CoC34O4 (R-3m): calculated and measured properties

Volume. Calculations give 11.46 Å³/atom with r2SCAN+rVV10. Measurements give 11.81 Å³/atom (90 K, diffraction).